Ge2N2O (Cmc21) by r2SCAN -> a-axis lattice constant 9.330 Å, cell parameter along the b axis 5.775 Å, c-axis lattice parameter 5.124 Å, density ρ 4.554 g/cc, mean nearest-neighbour (NN) spacing 1.784 Å, shortest O nearest-neighbour distance 1.758 Å [experiment: a = 9.312, b = 5.755, c = 5.105 Å (diffraction, on the paper's own axes)]
gallium oxide (Ga₂O₃) (#160) by r2SCAN -> a-axis lattice constant 3.151 Å, c-axis lattice parameter 17.91 Å, density ρ 6.063 g/cc, mean nearest-neighbour (NN) spacing 1.946 Å, shortest O nearest-neighbour distance 1.820 Å, d_max from O to its first coordination shell 2.070 Å [experiment: Ga2O3 (α (corundum), R-3c): density = 6.4762 g/cm³ (297 K, X-ray density)]
lithium cadmium tin sulfide (Li₂CdSnS₄) (#121), +3% biaxial strain in the (001) plane by r2SCAN -> a-axis lattice constant 5.833 Å, c-axis lattice parameter 10.83 Å, density ρ 3.365 g/cc, mean nearest-neighbour (NN) spacing 2.443 Å, shortest Li nearest-neighbour distance 2.436 Å, d_max from Li to its first coordination shell 2.436 Å
WMo₂Pt intermetallic (#123) by PBEsol -> a-axis lattice constant 3.915 Å, c-axis lattice parameter 3.971 Å, density ρ 15.58 g/cc, mean nearest-neighbour (NN) spacing 2.768 Å
ordered Hf₀.₅Zr₀.₅SiO₄ (#82), -2.4% biaxial strain in the (001) plane by r2SCAN -> a-axis lattice constant 4.616 Å, c-axis lattice parameter 10.74 Å, density ρ 6.585 g/cc, mean nearest-neighbour (NN) spacing 1.711 Å, shortest Zr nearest-neighbour distance 2.101 Å, d_max from Zr to its first coordination shell 2.290 Å
BaPt3Ge2 (P6/mmm) by r2SCAN -> a-axis lattice constant 6.025 Å, c-axis lattice parameter 3.766 Å, density ρ 12.17 g/cc, mean nearest-neighbour (NN) spacing 2.716 Å
HgZn₂STe₂ (#119) by HSE06 -> a-axis lattice constant 4.276 Å, c-axis lattice parameter 18.14 Å, density ρ 6.196 g/cc, mean nearest-neighbour (NN) spacing 2.569 Å, mean separation ⟨d⟩ between mercury and its 4 closest neighbors 2.793 Å
ordered Hf₀.₅Zr₀.₅SeTe (#164), +0.5% biaxial strain in the (0001) plane by r2SCAN+D3(BJ) -> a-axis lattice constant 3.864 Å, c-axis lattice parameter 13.04 Å, density ρ 6.722 g/cc, mean nearest-neighbour (NN) spacing 2.789 Å, shortest Hf nearest-neighbour distance 2.693 Å, d_max from Hf to its first coordination shell 2.693 Å
fluorite-type CoSi₂ (#225) by r2SCAN -> a-axis lattice constant 5.312 Å, density ρ 5.100 g/cc, mean nearest-neighbour (NN) spacing 2.300 Å, mean separation ⟨d⟩ between cobalt and its 8 closest neighbors 2.300 Å [experiment: a = 5.365 Å (300 K), density = 4.96 g/cm³ (X-ray)]
Cd4SnSe5 (I4/mmm), +2% uniaxial strain along [110] by r2SCAN -> a-axis lattice constant 4.096 Å, c-axis lattice parameter 28.61 Å, density ρ 6.667 g/cc, mean nearest-neighbour (NN) spacing 2.817 Å, shortest Sn nearest-neighbour distance 2.859 Å, d_max from Sn to its first coordination shell 2.933 Å
CsZn4BiAs2 (P4/mmm), +2% uniaxial strain along [001] by r2SCAN -> a-axis lattice constant 4.251 Å, c-axis lattice parameter 11.38 Å, density ρ 6.082 g/cc, mean nearest-neighbour (NN) spacing 2.728 Å, shortest As nearest-neighbour distance 2.516 Å, d_max from As to its first coordination shell 2.516 Å
hafnium oxide (HfO₂) (#12) by HSE06 -> a-axis lattice constant 6.095 Å, cell parameter along the b axis 8.858 Å, c-axis lattice parameter 5.690 Å, density ρ 7.996 g/cc, mean nearest-neighbour (NN) spacing 2.049 Å, β angle of the conventional unit cell 121.4 deg [experiment: HfO2 (tetragonal, P42/nmc): density = 10010 kg/m³]
Sc₄SnN₂S (#187) by r2SCAN -> a-axis lattice constant 3.329 Å, c-axis lattice parameter 13.06 Å, density ρ 4.753 g/cc, mean nearest-neighbour (NN) spacing 2.402 Å
CaGa₂SiN₄ (#121) by r2SCAN -> a-axis lattice constant 4.913 Å, c-axis lattice parameter 7.742 Å, density ρ 4.685 g/cc, mean nearest-neighbour (NN) spacing 1.874 Å, shortest Ga nearest-neighbour distance 1.990 Å, d_max from Ga to its first coordination shell 1.990 Å
KRbLaBiSe₄ (#10) by r2SCAN -> a-axis lattice constant 7.588 Å, cell parameter along the b axis 4.384 Å, c-axis lattice parameter 8.228 Å, density ρ 5.027 g/cc, mean nearest-neighbour (NN) spacing 3.100 Å, β angle of the conventional unit cell 107.9 deg
Hg4Se3Te (Cm) by r2SCAN -> a-axis lattice constant 16.43 Å, cell parameter along the b axis 4.442 Å, c-axis lattice parameter 7.675 Å, density ρ 7.814 g/cc, mean nearest-neighbour (NN) spacing 2.689 Å, β angle of the conventional unit cell 117.7 deg
scandium carbide (Sc₂C) (#164), -1% biaxial strain in the (0001) plane by r2SCAN -> a-axis lattice constant 3.290 Å, c-axis lattice parameter 5.671 Å, density ρ 3.184 g/cc, mean nearest-neighbour (NN) spacing 2.267 Å, shortest C nearest-neighbour distance 2.267 Å, d_max from C to its first coordination shell 2.267 Å
ordered SnS₀.₂Se₀.₆Te₀.₂ (#160) by r2SCAN -> a-axis lattice constant 4.262 Å, c-axis lattice parameter 53.84 Å, density ρ 5.825 g/cc, mean nearest-neighbour (NN) spacing 2.894 Å
zinc palladium silicide (ZnPd₂Si₂) (#12) by r2SCAN -> a-axis lattice constant 5.507 Å, cell parameter along the b axis 6.933 Å, c-axis lattice parameter 4.382 Å, density ρ 6.946 g/cc, mean nearest-neighbour (NN) spacing 2.473 Å, mean separation ⟨d⟩ between palladium and its 9 closest neighbors 2.610 Å
ordered Ge₀.₇₅Si₀.₂₅ (#115) by r2SCAN -> a-axis lattice constant 3.966 Å, c-axis lattice parameter 5.608 Å, density ρ 4.630 g/cc, mean nearest-neighbour (NN) spacing 2.419 Å
Rh4Au (I4/m) by r2SCAN -> a-axis lattice constant 6.116 Å, c-axis lattice parameter 3.860 Å, density ρ 14.00 g/cc, mean nearest-neighbour (NN) spacing 2.665 Å, mean separation ⟨d⟩ between gold and its 12 closest neighbors 2.748 Å
CaIrGaAl intermetallic (#160) by r2SCAN -> a-axis lattice constant 4.290 Å, c-axis lattice parameter 15.73 Å, density ρ 6.535 g/cc, mean nearest-neighbour (NN) spacing 2.632 Å
HfPbSe3Te (P3m1), +0.8% biaxial strain in the (0001) plane by r2SCAN+D3(BJ) -> a-axis lattice constant 3.934 Å, c-axis lattice parameter 12.65 Å, density ρ 7.348 g/cc, mean nearest-neighbour (NN) spacing 2.783 Å, shortest Se nearest-neighbour distance 2.679 Å, d_max from Se to its first coordination shell 2.814 Å
Cu₂Au₂Ag intermetallic (#15), -0.75% biaxial strain in the (001) plane by r2SCAN -> a-axis lattice constant 4.866 Å, cell parameter along the b axis 13.55 Å, c-axis lattice parameter 4.928 Å, density ρ 13.86 g/cc, mean nearest-neighbour (NN) spacing 2.649 Å, shortest Ag nearest-neighbour distance 2.655 Å